Computed values

SiGe2C5 in #121 / SCAN / heat of formation 0.47 eV per atom
TaRu2Al in P4/mmm, Mo substituting for Ta, 1 in 8 / PBE / electronic density of states near the Fermi level (within about 0.4 eV) 0.338 states/eV per atom / spin polarisation near the Fermi level 6.72 % / net μ_spin per cell 0.957 Bohr magnetons / largest single-site spin moment (m_max) 0.436 Bohr magnetons
B2TaNbO8 in #119 / PBEsol / heat of formation -2.74 eV per atom
V2CrTa2N5 in #156, carbon at the nitrogen position (site 4 of 5), x_C = 20% / r2SCAN / electronic density of states near the Fermi level (within about 0.4 eV) 0.401 states/eV per atom
TiHfN2 in #59, (010) facet, d_slab = 6.6 Å / r2SCAN+rVV10 / workfunction 2.37 eV
Hf4Sn2SiGeO16 in Pmmm / SCAN / hole effective mass m_h* harmonically averaged over directions 1.694 m0
WC-type molybdenum monophosphide, (11-20) facet, d_slab = 9.6 Å / PBE / workfunction 4.53 eV
ThCr2Si2-type Ir2YSi2 / PET-OMat-S (machine-learned potential) / heat of formation -1.09 eV per atom
SnGeSi6O16 in #5 / r2SCAN / electron effective mass 0.85 m0
wurtzite CdTe in P63mc / PBE / mean atomic volume 36.4 Å3/atom [observed: CdTe (F-43m): volume 34.01 Å³/atom (diffraction)]
Ag2Sr in #74, (110) facet, d_slab = 4.1 Å / PET-OMat-S (machine-learned potential) / surface energy σ 0.64 J/m²
Al2TeSe in #160, 2D sheet, 2L / HSE06 / computed band-gap energy 2.05 eV
Ti3HfN4 in #47, phosphorus at the nitrogen position (site 2 of 3), x_P = 25% / PW91 / electronic density of states near the Fermi level (within about 0.4 eV) 0.465 states/eV per atom
Sb4Se3S3 in P2/m, sheet, 2 layers / PBE+D3(BJ) / mean nearest-neighbour distance 2.740 Å / vertical distance between the top and bottom atoms 16.06 Å / mean layer spacing 9.268 Å
B20 nickel monosilicide, (001) facet, d_slab = 8.9 Å / PBEsol / mean nearest-neighbour distance 2.310 Å / slab thickness between the outermost nuclei 7.634 Å / shortest nearest-neighbor distance 2.256 Å
Ca2PtZn in Amm2, (010) surface, 6.3 Å film / PBE / electronic density of states near the Fermi level (within about 0.2 eV) 0.460 states/eV per atom
Al2ZrO5 in Cmcm / LDA / heat of formation -3.44 eV per atom
hafnium(IV) sulfide, neutral sulfur vacancy defect in a sheet, 36 atoms per supercell / HSE06 (remark: doubtful: the step to a band edge, which was taken from another method's bands, may not hold here) / ionization potential (IP) 4.91 eV
In3Sc6Y6SiN14 in #8 / HSEsol / computed largest energy gap near the Fermi level 0.445 eV / computed energy separation between the highest filled and lowest empty states 0.000 eV / largest single-site spin moment (m_max) 0.221 Bohr magnetons
GaInSeTe in #8 / PET-OMAD-S+D3(BJ) (machine-learned potential) (remark: doubtful: it relaxed to a cell whose proportions differ from the given one's by over 8%) / mean atomic volume 24.5 Å3/atom
Mo3TaS6Te2 in #187, neutral sulfur vacancy defect (site 2 of 3), 36 atoms per supercell / LDA / electronic density of states near the Fermi level (within about 0.4 eV) 0.193 states/eV per atom
Ni6CoMn in #123, neutral cobalt vacancy defect, 32 atoms per supercell / PBE / electronic density of states near the Fermi level (within about 0.4 eV) 1.184 states/eV per atom / spin polarisation near the Fermi level -44.00 % / net μ_spin per cell 34.22 Bohr magnetons / largest single-site spin moment (m_max) 3.267 Bohr magnetons
PbCd2Zn3Se6 in Cm / PET-MAD-S 1.6 (machine-learned potential) / B_0 43 GPa
CoNi3Si8 in Pm-3m, neutral Ni vacancy, 24-atom cell, from the pure elements / SCAN (remark: doubtful: it includes the strain energy of another functional's geometry) / energy of formation 2.99 eV
In2PSb in #160, neutral antimony vacancy defect, pure-element reservoirs, 28-atom supercell / WC (remark: doubtful: it includes the strain energy of another functional's geometry) / energy of formation 1.30 eV
NiHfGeSi in #31 / LDA (remark: doubtful: it includes the strain energy of another functional's geometry) / heat of formation -0.51 eV per atom
Ga2PSb in #115 / optB88-vdW / computed energy separation between the highest filled and lowest empty states 0.000 eV
Bi2Ca in #63, (001) facet, d_slab = 9.0 Å / PBEsol / surface energy σ 0.58 J/m²
SiCO4 in #20 / PBEsol / mean atomic volume 10.2 Å3/atom
InAl3O6 in R3, Cd substituting for Al (site 2 of 3), 1 in 12 / PBEsol / lattice parameter a 5.007 Å / unit-cell edge length c 13.56 Å / average distance from the dopant site to its 6 nearest neighbors 2.202 Å / ΔV_atom/V_atom 3.616 %
MgZnSe2 in P63mc, (10-10) surface, 7.2 Å film / AM05 / surface energy σ 0.40 J/m²
NbHfN2 in #187 / PET-OMAD-S (machine-learned potential) / G_VRH 138.8 GPa / Hill-averaged Young's modulus 354.2 GPa / C11 460.8 GPa / C12 166.2 GPa / C13 165.2 GPa / C33 460.3 GPa